compound  symmetry  case  method  calculated bandgap energy [eV]  measured
Sc2InGaO6  P-3m1  +1.5% [0001] uniaxial strain  r²SCAN  2.5  -
YAlO3  R-3c  -1% biaxial strain in the (0001) plane  WC  5.1  -
ScHO2  Cmc21  pressurized to 2 GPa  HSE06  6.2  -
wurtzite ZnO  P63mc  -  PBE  0.8  band gap 3.4 eV